La₂Zr₂O₇ pyrochlore / DFT-r2SCAN / shear modulus G 89 GPa / elastic modulus 228 GPa; vs experiment: shear modulus 94.2 GPa (pyrochlore, ceramic, 298 K, fully dense value, ultrasonic pulse-echo), Young's modulus 204.6 GPa (polycrystal, 98.75% dense, ultrasonic reflection)
Pnma PbBr₂(100)/Fm3̄m SrSe(100) heterojunction / r²SCAN+rVV10 with HSE06 band edges / VBO (PbBr₂ − SrSe) -0.962 eV / CBO (PbBr₂ − SrSe) -0.388 eV
P6₃/mmc Mg(0001)/P3̄m1 HfS₂(0001) / r²SCAN+rVV10 with HSE06 band edges (remark: this method failed a lab check: a barrier's change between two metals on one substrate) / Schottky barrier height for electrons 0.236 eV / Schottky barrier height for holes 1.61 eV
MoSSe on WTe2 / r²SCAN+rVV10 / interlayer binding energy per unit area 17.5 meV Å⁻² / van der Waals gap 3.74 Å / interface dipole 0.0361 eV
Pmmm KAuO₂(010)/Fd3̄m Ge(110) / r²SCAN+rVV10 / work of interfacial separation 0.280 J m⁻² / minimum interfacial distance 3.18 Å / interface dipole -1.82 eV
Fm3̄m Li₂O(111)/Fm3̄m CeO₂(111) heterojunction / r²SCAN+rVV10 with HSE06 band edges / VBO (Li₂O − CeO₂) 1.40 eV / CBO (Li₂O − CeO₂) 4.59 eV
Fm-3m Al(111) on Pm-3m HoRh(110) / r²SCAN+rVV10 / work of interfacial separation 2.66 J m⁻² / minimum interfacial distance 2.40 Å / contact potential Vc 0.309 eV
P4₂/mnm IrO₂(100)/Pm3̄m SrTiO₃(110) / r²SCAN+rVV10 (remark: this method failed a lab check: work of separation) / work of interfacial separation 2.39 J m⁻²
P6/mmm YSi2(10-11) on Pm-3m LuMg(100) / r²SCAN+rVV10 / work of interfacial separation 2.58 J m⁻² / minimum interfacial distance 2.75 Å / contact potential Vc 0.877 eV
NaTaO₃(120) (orthorhombic perovskite structure)/TiN(001) interface / r²SCAN+rVV10 with HSE06 band edges / Schottky barrier height for electrons -0.271 eV
P3̄m1 SrMg₂Sb₂(0001)/P2₁2₁2₁ BaSiO₃(001) heterojunction / r²SCAN+rVV10 with HSE06 band edges / VBO (SrMg₂Sb₂ − BaSiO₃) 4.17 eV / CBO (SrMg₂Sb₂ − BaSiO₃) -0.990 eV
YCu₂Ge₂ in I4/mmm, No. 139 / DFT-r2SCAN / calculated band gap Eg 0.00 eV